First-principles data

Calculations on Sc2TeS [R3m] ((11-20) in-plane biaxial strain of -2%) with PET-OMat-S (machine-learned potential) yield a volume of 20.8 Å³/atom.
With optB88-vdW, we obtain for Hf3InB [Pm-3m] a volume of 19.5 Å³/atom.
With MEAM (force field), we obtain for V8Pd [I4/mmm] (at p = 4.5 GPa) a volume of 13.7 Å³/atom.
With DFT (r2SCAN), we obtain for Zr2VC3 [Immm] a volume of 11.7 Å³/atom.
With PET-MAD-S 1.6 (machine-learned potential), we obtain for Cs2TeI4 [I4/mmm] a volume of 53.2 Å³/atom.
Calculations on D019 MoCo3 [P6_3/mmc] with DFT (r2SCAN) yield a volume of 11.3 Å³/atom. In the lab, it shows a volume of 11.69 Å³/atom (diffraction).
Calculations on AgPt3 [Pmmm] with DFT (LDA) yield a volume of 15.0 Å³/atom. Experimentally, AgPt3 (Pm-3m) has a volume of 14.83 Å³/atom (diffraction).
With DFT (r2SCAN), we obtain for SiO2 [P2_1/c] ((100) in-plane biaxial strain of -1.5%) a volume of 14.3 Å³/atom. As measured, unstrained SiO2 (P3221) has a volume of 12.58 Å³/atom (298 K, diffraction).